Ti3GeO8 in Cmmm by r2SCAN -> D$_{calc}$ 4.70 g cm⁻³, energy relative to competing phases 32 meV per atom, cohesive energy (E$_{coh}$) 6.31 eV atom⁻¹
nickel sulfate in No. 63, temperature: 300 by Boltzmann equation in the hybrid HSE06 -> mean relative phonon linewidth at 300 K (BTE, HSE06) 1.57 %, off-diagonal fraction κ$_{OD}$/κ$_{L}$ at 300 K from phonon Boltzmann transport at the HSE06 level 3.08 %
ErZnAsO in No. 129 by r²SCAN+rVV10 -> formation energy from the elements -2.10 eV atom⁻¹
Y$_{3}$ScO$_{6}$ in No. 148 by r2SCAN -> r2SCAN-BTE κ$_{l}$ ∥ a at 300 K 12.61 W m-1 K-1, lattice contribution to the thermal conductivity along b at 300 K (Boltzmann transport, r2SCAN meta-GGA) 12.61 W m-1 K-1, κ$_{L}$,c(300 K) from DFT (r2SCAN) + phonon BTE 11.51 W m-1 K-1, MFP below which phonons contribute 50% of κ$_{lat}$ at 300 K (r²SCAN, BTE) 92.8 nm, isotopically pure average lattice thermal conductivity at 300 K (r2SCAN, BTE) 12.25 W m-1 K-1, τ$_{4ph}$⁻¹/τ$_{tot}$⁻¹ for heat-carrying modes (r2SCAN-BTE, T = 300 K) 2.1 %
Sc$_{2}$GeTe$_{4}$ in No. 12, temperature: 300 by PBEsol -> phonon contribution to the thermal conductivity along c at 300 K (Peierls–Boltzmann equation, GGA-PBEsol) 1.38 W m-1 K-1
CsZn4P3 in P4/mmm, tetragonal by derived from AMSET without the carriers' screening of phonons (r²SCAN's bands fitted to HSE06's, with spin-orbit coupling), and from the phonons' Boltzmann equation (r²SCAN+rVV10) -> n-type zT_max at 900 K with κ$_{lat}$ extrapolated from 300 K 0.523
Cu$_{2}$S$_{3}$ in No. 43, (100) face, another cut by r²SCAN+rVV10 (remark: may be polar) -> surface formation energy 0.46 J/m^2
beta-arsenic telluride by HSE06+D3 (remark: without spin-orbit coupling) -> calculated band gap 0.28 eV [expt.: As2Te3 (C2/m): band gap = 1.0 eV (298 K)]
ScHf5N6 in C2/m by anisotropic Eliashberg theory in r²SCAN -> r2SCAN superconducting critical temperature from the anisotropic Eliashberg equations 7.6 K
MgBe2Te3 in Cmc21 by r²SCAN+rVV10 -> formation energy from the elements -0.62 eV atom⁻¹
MgHf$_{4}$N$_{5}$ in No. 87, elements: metals by r2SCAN -> minimum swap energy ΔE$_{swap}$ over pairs of unlike atoms 0.29 eV
stannite Cu$_{2}$BeSnS$_{4}$ by AMSET without the carriers' screening of phonons (r²SCAN's bands fitted to HSE06's, with spin-orbit coupling) -> polar optical phonon (POP) fraction of intrinsic hole scattering at 600 K 97 %, p-type power factor anisotropy at 600 K (AMSET, best-axis peak over worst-axis value at the same doping) 1.3, maximum p-type power factor along the best axis at 600 K from AMSET 22.3 μW/(cm K²), σ (p = 10¹⁹ cm⁻³, 600 K, AMSET) 34 S/cm, AMSET carrier mobility at a p-type doping level of 10¹⁹ cm⁻³ and T = 600 K 21 cm²/Vs
Ta$_{2}$Co in No. 140, (211) face, no spin by r2SCAN -> surface formation energy 2.83 J/m^2
tetragonal magnesium fluoride, (110) face by r2SCAN -> surface formation energy 0.78 J/m^2
Ba$_{2}$P$_{7}$Br in No. 11 by PBEsol, with the gap widened to HSE06's -> high-frequency dielectric constant with the band gap corrected to the HSE06 value 6.3, static permittivity ε$_{s}$ (HSE06-corrected band gap) 12.9
RbV(HPO3)2 in Cmc21 by r²SCAN+U -> bulk modulus B$_{0}$ 51 GPa
tetragonal strontium magnesium tungstate, gap: HSE06, wavelength: 589, thickness: 500 by r²SCAN with independent particles and HSE06's gap, at 589 nm -> refractive index at 589 nm (for photon energies below the direct gap) 2.10, optical birefringence at λ = 589 nm (provided ħω is below the direct bandgap) 0.007
Rh$_{3}$Te$_{8}$ in No. 148 by r2SCAN -> bulk modulus B$_{0}$ 66 GPa
Rb3In2Bi3 in Cmcm by r²SCAN+rVV10 -> bulk modulus B$_{0}$ 19 GPa
Co$_{6}$Si$_{2}$B in No. 189 by r2SCAN -> D$_{calc}$ 7.73 g cm⁻³, energy relative to competing phases 44 meV per atom, cohesive energy (E$_{coh}$) 5.11 eV atom⁻¹, N(E$_{F}$) 0.49 per eV per atom
NiTe$_{2}$O$_{5}$ in No. 62, gap: HSE06, wavelength: 278, period: 112, width: 34, height: 168 by r²SCAN+U with the gap of HSE06, with independent particles -> film refractive index at 278 nm 2.69, optical constant k of the film at 278 nm 0.44
farringtonite Mg3(PO4)2 in P21/c, temperature: 300 by HSE06 -> maximum directional lattice thermal conductivity κ$_{lat}$ at T = 300 K (BTE with HSE06 force constants) 8.29 W m-1 K-1, average isotopically pure lattice thermal conductivity at 300 K (BTE, HSE06) 6.43 W m-1 K-1, relative weight of the four-phonon channel in the scattering of phonons that carry heat, from HSE06-based Boltzmann transport at 300 K 8.0 %, Λ$_{50}$ at 300 K (phonon BTE, HSE06) 22.0 nm, lattice thermal conductivity κ$_{a}$ at 300 K (Boltzmann transport, HSE06 hybrid functional) 7.94 W m-1 K-1, BTE-calculated LTC along the b axis at 300 K using HSE06 4.77 W m-1 K-1
BaCa6Mg6 in Immm by PBEsol with the coupling to phonons -> electronic specific heat coefficient γ 42.42 mJ/(mol K²)
titanium(III) oxyfluoride in No. 123 by r²SCAN+rVV10 -> shear elastic modulus 105 GPa, Young modulus 270 GPa
CaRh$_{2}$O$_{4}$ in No. 62, temperature: 300, grain: 20 by PBEsol -> largest principal value of the PBEsol BTE lattice thermal conductivity tensor at 300 K 15.51 W m-1 K-1, directionally averaged isotopically pure lattice thermal conductivity κ$_{lat}$ at 300 K from the Boltzmann transport equation with the PBEsol functional 9.30 W m-1 K-1, four-phonon scattering fraction for heat-carrying phonons at 300 K (BTE, PBEsol) 24.0 %, mean free path at which the normalised cumulative κ$_{ph}$ reaches 0.5 at 300 K in PBEsol BTE calculations 43.3 nm, lattice thermal conductivity along the a axis at 300 K from the Boltzmann transport equation with the PBEsol functional 5.16 W m-1 K-1, lattice thermal conductivity along the b axis at 300 K from the Boltzmann transport equation with PBEsol 15.51 W m-1 K-1
Al$_{2}$SiTe in No. 122, gap: HSE06, wavelength: 589, thickness: 500 by r²SCAN with independent particles and HSE06's gap -> spread of the absorption onset energy E$_{onset}$ between polarisations 0.05 eV, α at λ = 589 nm 0.03 per μm, maximum theoretical power conversion efficiency (PCE) of a solar absorber layer 500 nm thick 8.1 %, ion-clamped dielectric constant within the independent-particle approximation (IPA) 9.39
NdZnSbO in No. 129, temperature: 300, grain: 20, mass of: Sb, mass: 74.9 by Boltzmann equation in r²SCAN, with Sb's mass set to 74.9 -> Tr(κ$_{ph}$)/3 at T = 300 K from the phonon Boltzmann equation at the r2SCAN level, with one atomic species assigned a different mass 4.06 W m-1 K-1, lattice thermal conductivity along the most conductive direction at 300 K (BTE, r2SCAN, atomic mass of one element changed) 5.09 W m-1 K-1, smallest principal component of the lattice thermal conductivity tensor at 300 K from the Boltzmann transport equation with r²SCAN and a modified mass for one element 2.01 W m-1 K-1, r2SCAN-BTE phonon thermal conductivity anisotropy factor (highest/lowest direction) at 300 K after changing the atomic mass of one element 2.53, κ$_{lat}$ (avg., isotopically pure, 300 K, r2SCAN-BTE, mass of one element modified) 4.10 W m-1 K-1, mean relative phonon linewidth at 300 K (BTE, r2SCAN, one element's mass changed) 3.00 %
AuSn$_{5}$As$_{4}$ in No. 139 by derived from Eliashberg theory (on r²SCAN's linear response, with PBEsol's spin-orbit correction) -> J$_{d}$ (clean limit) 45 MA/cm²
ScCu$_{3}$Al$_{2}$ in No. 164, (10$\bar{1}$1) face by r2SCAN -> work function 4.14 eV
ZrCuSiAs-type LaZnAsO by r2SCAN -> calculated direct band gap 0.88 eV [expt.: band gap = 1.5 eV (tetragonal ZrCuSiAs-type, quoted from earlier work)]
CoTi$_{2}$Se$_{4}$ in No. 12 by r2SCAN -> volume per atom 19.0 Å³ per atom
AlSiS in No. 166, temperature: 300 by HSE06+D3 -> maximum directional lattice thermal conductivity κ$_{lat}$ at T = 300 K (BTE with HSE06 force constants) 40.76 W m-1 K-1, average isotopically pure lattice thermal conductivity at 300 K (BTE, HSE06) 29.26 W m-1 K-1, relative weight of the four-phonon channel in the scattering of phonons that carry heat, from HSE06-based Boltzmann transport at 300 K 7.0 %, Λ$_{50}$ at 300 K (phonon BTE, HSE06) 79.2 nm, lattice thermal conductivity κ$_{a}$ at 300 K (Boltzmann transport, HSE06 hybrid functional) 40.76 W m-1 K-1, BTE-calculated LTC along the b axis at 300 K using HSE06 40.76 W m-1 K-1